Simulation summary

a (110)-oriented tetragonal ScV2 surface (I4/mmm) (6.7 Å film) was studied in DFT-LDA, where its density of states within about 0.2 eV of the Fermi level equals 1.673 states/eV per atom.
Neutral interstitial Ta (Ta_i) in trigonal TaNbC2 (P31m) (36-atom cell, from the pure elements) was studied in r2SCAN+SOC (remark: doubtful: it includes the strain energy of another functional's geometry), where its formation energy equals 0.87 eV.
Within DFT-LDA, Zr substituting for Ir in B2 IrAl (Pm-3m) (1 in 16) (remark: doubtful: it includes the strain energy of another functional's geometry) is found to have a substitution energy of 2.90 eV.
A (100) film of Pt8Al (about 8 Å thick ({110} on the underlying cubic axes), with Cu for the outermost Pt) was studied in GGA-PBEsol, where its work function equals 4.56 eV.
hexagonal Zr3Ti3Ge2P (P-62m) was studied in optB86b-vdW (remark: doubtful: it includes the strain energy of another functional's geometry), where its formation energy equals -0.97 eV/atom.
Within r²SCAN, S on the B site (SB) in tetragonal Mn2B (dimanganese boride) (I4/mcm) (1 in 8) is found to have a lattice constant a of 5.064 Å, a lattice constant c of 4.114 Å, a mean distance from the doped site to its 10 nearest neighbours of 2.209 Å and a change in volume per atom of 2.739 %.
Within HSE, monoclinic HfWO5 (Cc) is found to have a theoretical widest gap near the Fermi level of 3.530 eV and a theoretical gap between filled and empty levels of 3.530 eV.
3R-gallium(II) selenide was studied in PBEsol+SOC, where its theoretical widest gap near the Fermi level equals 0.820 eV and its theoretical gap between filled and empty levels equals 0.820 eV. Measurements on it find a band gap of 2.0 eV.
A (11-20)-oriented film of Au2InSn (about 8 Å thick (on the ordered crystal's own axes)) was studied in MVS, where its density of states within about 0.2 eV of the Fermi level equals 0.341 states/eV per atom.
trigonal BaSrZn2Sn2 (P-3m1) was studied in GGA-PBEsol, where its density of states within about 0.2 eV of the Fermi level equals 0.253 states/eV per atom, its shear modulus (Hill average) equals 29.46 GPa, its Young's modulus (Hill average) equals 71.29 GPa, its elastic constant C11 equals 101.6 GPa, its elastic constant C12 equals 22.46 GPa and its elastic constant C13 equals 25.60 GPa.
Within PET-MAD-S 1.6 (machine-learned potential), a (101)-oriented tetragonal ScTi2Ru3 surface (P4/mmm) (11.7 Å film) is found to have a surface energy of 2.81 J/m2.
Within HSE, orthorhombic Zr2TiV6Mn3 (Immm) is found to have a density of states within about 0.4 eV of the Fermi level of 0.657 states/eV per atom and an energy of mixing from TiV2Mn and ZrV2Mn in the Immm structure of 3.609 meV/atom.
Within GGA-PBEsol, Sb on the Se site (SbSe) in a sheet of Ga4TeSeS2 (1 in 4) is found to have a net spin moment of the cell of 1 μB and a largest spin moment on one atom of 0.173 μB.
a (001)-oriented monoclinic K2HgCl4 surface (C2/m) (13.8 Å film) was studied in GGA-PBEsol, where its ionization energy equals 5.84 eV.
Neutral N in an interstitial position (N_i) in trigonal Co2AlGe2 (P-3m1) (30-atom cell) was studied in GGA-PBEsol, where its largest shift of a host atom equals 0.450 Å.
a (100)-oriented tetragonal HfNiSi2 surface (P4/nmm) (14.6 Å film) was studied in HSE, where its density of states within about 0.2 eV of the Fermi level equals 0.393 states/eV per atom.
Within BLYP, cubic K3CrH6 (Fm-3m) is found to have a largest spin moment on one atom of 2.618 μB.
Within DFT-LDA, B substituting for C (site 1 of 3) in Ge2Si3C3 (Pm) (1 in 12) is found to have a density of states within about 0.4 eV of the Fermi level of 0.109 states/eV per atom.
A sheet of Pt3Se4Te2 (Cm) (2 layers) was studied in r2SCAN+D3(BJ)-ATM, where its theoretical band gap equals 0.30 eV.
Within SOGGA11, Sr on the Mg site (SrMg) in wurtzite-stannite MgCu2SiS4 (1 in 4) is found to have a substitution energy of -0.94 eV.
Within r²SCAN, a (100)-oriented tetragonal Ta2Co surface (I4/mcm) (9.1 Å film) is found to have a surface energy of 3.18 J/m2.
Pb on the In site (PbIn) in rhombohedral InCoF6 (R-3) (1 in 4) was studied in GGA-PBEsol, where its substitution energy equals 1.65 eV.
Within GGA-PBEsol, a (11-20)-oriented hexagonal Ti4SnPN2 surface (P-6m2) (4.7 Å film) is found to have a surface energy of 1.95 J/m2.
Within GGA-PBEsol, orthorhombic Ru3Co3CuNi (Pmm2) is found to have a mean distance from Ni to its 12 nearest neighbours of 2.550 Å.